DFT results

Crystal & Space group & Case & Method & Remark & Result & experiment \\
\hline
sodium gold selenide (NaAuSe2) & C2/m & - & PBEsol & - & density of states within about 0.2 eV of the Fermi energy 0.130 states/eV per atom; Hill shear modulus 12.68 GPa; Hill Young's modulus E_H 33.81 GPa; ν_H 0.333; aggregate compressional wave velocity V_P 2.889 km s⁻¹; S-wave velocity of the polycrystalline material 1.444 km s⁻¹ & - \\
CGe6Sn & P3m1 & - & HSE06 & - & density of states within about 0.2 eV of the Fermi energy 0.105 states/eV per atom & - \\
LaOTe & I4/mmm & - & PBEsol & doubtful: the gap is so narrow that the bands may be inverted & hole effective mass (harmonic mean over directions) 0.438 m₀ & - \\
Mg2NiAu & Fm-3m & - & SCAN+rVV10 & - & calculated bandgap energy 0.00 eV & - \\
HfNbV4 intermetallic & F-43m & - & TM & - & density of states within about 0.2 eV of the Fermi energy 1.915 states/eV per atom & - \\
InAlAsSb & Pmm2 & -1.2% biaxial strain in the (100) plane & GW (G0W0 from HSE06) & - & calculated E_g^dir 1.251 eV & - \\
Ba2O6SSr & Fm-3m & pressurized to 4.5 GPa & r2SCAN & - & wavenumber of the lowest-lying optical phonon at the Brillouin zone centre (negative if imaginary) 123.7 1/cm; average high-frequency dielectric constant 3.866; orientationally averaged refractive index in the long-wavelength limit 1.966; birefringence Δn (n_e − n_o) 0.000 & - \\
scheelite lutetium orthovanadate & - & +4.5% shear deformation between [100] and [001] & r2SCAN & without LO-TO splitting & maximum zone-center phonon frequency (no LO-TO splitting) 844 1/cm & unstrained LuVO4 (I41/a): highest zone-centre phonon 830 cm⁻¹ (Raman) \\
Sc4Al3 intermetallic & P6/mmm & - & TM & - & average volume per atom 20.0 Å³ per atom & - \\
EuCa2Zn2 intermetallic & Cmmm & - & HISS & - & calculated bandgap energy 0.00 eV & - \\
Rb4SSe & P4/mmm & +0.5% biaxial strain parallel to (001) & WC & - & E_strain 0.163 meV/atom; average in-plane stress (tensile positive) 0.158 GPa & - \\
beryllium mercury sulfide (BeHgS2) & Pmc2_1 & - & r2SCAN & - & average volume per atom 19.4 Å³ per atom & - \\
zirconium titanium nitride (ZrTi3N4) & I4/mmm & - & WC & - & density of states within about 0.2 eV of the Fermi energy 0.416 states/eV per atom & - \\
lanthanum manganese silicide (LaMn2Si2) & I4/mmm & - & vdW-DF-cx & - & total magnetic moment per atom 0.69 μ_B/atom & net moment 0.688 μB/atom (give or take 0.08, the ferromagnetic component of a canted order, at 3 K, by neutron diffraction, on a powder) \\
sodium niobium oxide (NaNbO2) & R3m & - & PBEsol & - & calculated E_g^dir 1.718 eV & - \\
HfS2Se2W & R3m & - & rVV10 & - & bulk modulus B_0 48 GPa & - \\
TaTiGe2 & P2/m & - & PBEsol+DMFT & - & largest lasting magnetic moment of any d shell in the paramagnetic regime 0.115 μ_B; largest equal-time local magnetic moment of any d shell 1.601 μ_B; effective mass enhancement 1.085 & - \\
YHfCu4 intermetallic & P4/mmm & - & r2SCAN & - & cell parameter a 3.348 Å; lattice parameter c 8.606 Å; calculated density 8.976 g/cc; average nearest-neighbor distance 2.679 Å & - \\
SrLuZn2Ga2 intermetallic & P-3m1 & - & LDA & - & average volume per atom 20.3 Å³ per atom & - \\
LaCuMnGe2 & I-4m2 & - & HSE06 & - & density of states within about 0.2 eV of the Fermi energy 0.290 states/eV per atom; spin polarization near E_F -45.08 %; maximum atom-resolved spin moment 4.202 μ_B & - \\
C5N4 & R3c & pressurized to 2 GPa & rVV10 & - & average volume per atom 12.5 Å³ per atom & - \\
hafnium tin oxide (HfSnO) & P3m1 & - & SCAN+rVV10 & - & calculated bandgap energy 0.00 eV & - \\
Ti2NbAl3 & Cmmm & - & r2SCAN & without LO-TO splitting & maximum zone-center phonon frequency (no LO-TO splitting) 324 1/cm & - \\
C3Si2Zr & Imm2 & uniaxial ε_[010] = +3%, ε_⊥ = 0 & PET-OMAD-S (machine-learned potential) & - & wavenumber of the lowest-lying optical phonon at the Brillouin zone centre (negative if imaginary) 176.5 1/cm & - \\
Mg2Cu intermetallic & P6_3/mmc & - & LDA & - & density of states within about 0.2 eV of the Fermi energy 0.306 states/eV per atom & - \\
Ti2Ir2Rh3Pt & Fmmm & - & RPA@r2SCAN & - & formation energy -0.73 eV atom⁻¹ & - \\
Na2CaMgAs2 & P-4m2 & - & N12 & doubtful & average high-frequency dielectric constant 8.568; orientationally averaged refractive index in the long-wavelength limit 2.927 & - \\
Sc2Co5IrB4 & Cmmm & - & r2SCAN & doubtful: the cell and its end members may not have kept one structure & mixing enthalpy with respect to P6/mmm ScIr3B2 and P6/mmm ScCo3B2 -2.647 meV/atom & - \\
CdMg2SeTe3Zn & Pmm2 & - & LDA & - & hole effective mass (harmonic mean over directions) 0.548 m₀; mixing enthalpy with respect to Pmm2 Mg2CdZnTe4 and Pmm2 Mg2CdZnSe4 12.81 meV/atom & - \\
Cd3STe2 & Imm2 & -3% biaxial strain parallel to (001) & PBEsol+D4+SOC & - & average volume per atom 29.4 Å³ per atom & - \\
ZrNi2Ag3 intermetallic & P6/mmm & - & HSE03 & - & wavenumber of the lowest-lying optical phonon at the Brillouin zone centre (negative if imaginary) -74.89 1/cm & - \\
Ca2ScWO6 & C2/m & - & r2SCAN+D3(BJ)-ATM & - & calculated bandgap energy 0.00 eV & - \\